Cu₃FeSe₂S₂ [Cmm2], 1/1 superlattice by AM05 → magnetization M 0.38 Bohr magnetons per atom
CoF2 [P42/mnm] by PBEsol → E_form -1.65 eV/atom [expt.: formation enthalpy -159 kcal/mol (single crystal, 298 K)]
Ge [P4₃2₁2] by r²SCAN → cell volume per atom 20.9 Å^3/atom [expt.: volume 20.45 Å³/atom (diffraction)]
MnCdSe2 [P-6m2], 2 + 2 superlattice by PBEsol (remark: not the ground state) → density ρ 6.531 g/cm3, mean nearest-neighbour (NN) spacing 2.717 Å, unit cell dimension a 3.869 Å, cell parameter along the c axis 12.76 Å, average nearest-neighbor distance around Cd (CN = 6) 2.818 Å, average nearest-neighbor distance around Mn (CN = 6) 2.675 Å
PbCu₂O₃ [Pmmn] by LAK → calculated band gap Eg 0.00 eV
CaUSi₄ [I4̄m2], 1/1 superlattice by r²SCAN (remark: doubtful: it relaxed to a cell whose proportions differ from the given one's by over 8%) → N(E) within ~0.4 eV of EF 0.655 states/eV per atom, spin polarization near the Fermi level 32.44 %, maximum local spin moment 2.375 μ_B
KNaTe [P4/nmm] by PBEsol (remark: doubtful) → hole effective mass mh* harmonically averaged over directions 0.668 m_0
AuNiO2 [R-3m] by RPA@r²SCAN → E_form -0.63 eV/atom
Bi₂VSbO₈ [P2/c], 2/2 superlattice by HSE06 → cell volume per atom 13.4 Å^3/atom
MnFe₂Ge [P4/mmm] by RPA@PBEsol (remark: doubtful: it includes the strain energy of another functional's geometry) → E_form -0.12 eV/atom
FeIr₄ZnGa₂ [P4/mmm] by PBEsol+DMFT → maximum dynamically screened moment of a d shell in the paramagnetic state 2.906 μ_B, largest unscreened (instantaneous) d-shell local moment 3.052 μ_B
K2AlInSb2 [P21/m], 4 + 4 superlattice by HSE06 → E_form -0.41 eV/atom
Cu₆SiGe [P2₁/m], 2/2 superlattice by r²SCAN (remark: doubtful: differences from other cells or methods may come from unequal k-meshes, smearings or other settings) → N(E) within ~0.4 eV of EF 0.268 states/eV per atom
In₄AlBP₂Bi₄ [C222], 1/1 superlattice by PBEsol → cell volume per atom 29.2 Å^3/atom
ZrNbMo₂Ge₂ [Pmn2₁] by HISS → N(E) within ~0.4 eV of EF 0.428 states/eV per atom
Ir₂Rh₄Al₃Ga₃ [Pmmm], 1/1 superlattice by HSE06 → N(E) within ~0.4 eV of EF 0.233 states/eV per atom
CrCo2In [Fm-3m] by PBEsol → magnetization M 0.78 Bohr magnetons per atom [expt.: saturation moment per atom 0.295 μB (L2_1, 5 K)]
Ni₂TeSe₆ [P3̄1m] by PBEsol+DMFT → maximum dynamically screened moment of a d shell in the paramagnetic state 0.162 μ_B, largest unscreened (instantaneous) d-shell local moment 1.088 μ_B, mass enhancement factor 1.196
ZrWSe₄ [Cm] by r²SCAN+D3(BJ) → N(E) within ~0.4 eV of EF 0.467 states/eV per atom
Ti₂CrWMn₂ [P4mm], 1/1 superlattice by HSE06 → E_form 0.59 eV/atom
CoTeS [Pmn2₁] by MACE-MPA-0 (machine-learned potential) → K0 98 GPa
ZrPtSSe3 [Cm] by rev-vdW-DF2 → hole effective mass mh* harmonically averaged over directions 0.769 m_0
Mn2SSe2, sheet, two layers, turned 180°, Se over S by r²SCAN → magnetization M 1.60 Bohr magnetons per atom
PtAuAg₂ [R3m] by PBEsol → N(E) within ~0.4 eV of EF 0.355 states/eV per atom